Computed values

When NaVN2 (space group #227) is calculated with HSE06, the calculated band gap is 1.3 eV.
When Ir2Rh4Al3Cd3 (space group #47) (fixed Ir2Rh4Al3Ga3 cell) is calculated with HSE03+SOC, the calculated band gap is 0.0 eV.
When LaY3Ag2 (space group #123) is calculated with PBEsol+SOC, the calculated band gap is 0.0 eV.
When C2H8CdN2O4Te2 (space group #14) (at a pressure of 8 GPa) is calculated with B3PW91, the calculated band gap is 3.4 eV.
We ran HSE06 on Pd5In2 (space group #66) and found that its calculated band gap is 0.0 eV.
We ran PBEsol on MoCoGe (space group #194) (at a pressure of 6 GPa) and found that its calculated band gap is 0.0 eV.
When Ru6Al4SiGe (space group #12) (+1% strain along the [100] axis, no transverse cell relaxation) is calculated with WC, the calculated band gap is 0.0 eV.
When Cu5Au5Sn2 (space group #3) (at a pressure of 2.5 GPa) is calculated with HSEsol, the calculated band gap is 0.0 eV.
We ran LAK on Ru2AgNiAl4 (space group #99) and found that its calculated band gap is 0.0 eV.
We ran PBEsol on W2GaC (space group #166) and found that its calculated band gap is 0.0 eV.
We ran rev-vdW-DF2 on Nb4Mo2Si3Ge (space group #71) and found that its calculated band gap is 0.0 eV.
When Ga2Al2As3Sb (space group #160) is calculated with HSE06, the calculated band gap is 0.7 eV.
When FeSi-type RuGe is calculated with HSEsol, the calculated band gap is 0.6 eV. In the lab, RuGe (P213) shows a band gap of 0.15 eV (B20 cubic, ceramic, electrical resistivity).
We ran LDA on CsK2AsO4 (space group I-42m) (-0.5% uniaxial strain along [110]) and found that its calculated band gap is 3.3 eV.
When Ca2Ag7AuP4 (space group Pm) (-2.4% biaxial strain in the (001) plane) is calculated with HSE06, the calculated band gap is 0.0 eV.
We ran HSE06 on Al2Ti2O7 (space group #12) and found that its calculated band gap is 4.7 eV.
We ran HSE06 on KBaHgSb (space group #215) and found that its calculated band gap is 1.2 eV.
We ran optB86b-vdW on C2H3AuClN (space group #11) (at a pressure of 0.5 GPa) and found that its calculated band gap is 3.2 eV.
When CdPtSn (space group #216) is calculated with rVV10, the calculated band gap is 0.0 eV.
When RuCo4Ag3 (space group #47) is calculated with PBEsol+DMFT, the calculated band gap is 0.0 eV.
When Cs4NaLiB2P4 (space group #8) is calculated with WC, the calculated band gap is 1.7 eV.
When UAsTe (space group #129) is calculated with HISS, the calculated band gap is 0.0 eV. When UAsTe (UGeTe type, I4/mmm) is measured, the band gap is 0 eV (metallic, no gap).
When C6H9N3S2 (space group #4) (at a pressure of 1.5 GPa) is calculated with GW (G0W0@r2SCAN), the calculated band gap is 3.7 eV.
We ran HISS on RbCl2 (space group #139) (+1.5% biaxial strain parallel to (110)) and found that its calculated band gap is 5.2 eV.
When α-nitrogen (N) (Pa-3 starting geometry) is calculated with LAK, the calculated band gap is 8.0 eV. Experiment gives N2 (Pa-3) an optical gap of 8.5 eV (film, 6 K, VUV absorption).
When GaAlSTeSe (space group #1) is calculated with B3PW91, the calculated band gap is 3.2 eV.
When ZnAs2F12 (space group #2) (at a pressure of 1.5 GPa) is calculated with HSE06+D3(BJ), the calculated band gap is 6.9 eV.
We ran HSE06 on Ga2AlN3 (space group #156) and found that its calculated band gap is 3.8 eV. Experimentally, Ga2AlN3 (alloy, P63mc) has a band gap of 4.09 eV (film, photoluminescence peak).
We ran HSE06+D3(BJ) on W2NbS2Se2Te2 (space group #156) and found that its calculated band gap is 0.0 eV.
We ran DD-r2SCANH on stannite-type Cu2ZnSiS4 and found that its calculated band gap is 2.6 eV. Measurements on Cu2ZnSiS4 (β) find an optical gap of 3.2 eV (powder, approximate, edge from α/β mixture, diffuse reflectance).
We ran PBEsol on CaC2 (space group #139) (+1.5% biaxial strain parallel to (001)) and found that its calculated band gap is 1.2 eV.
We ran mTASK on ZnHfO3 (space group #161) and found that its calculated band gap is 5.6 eV.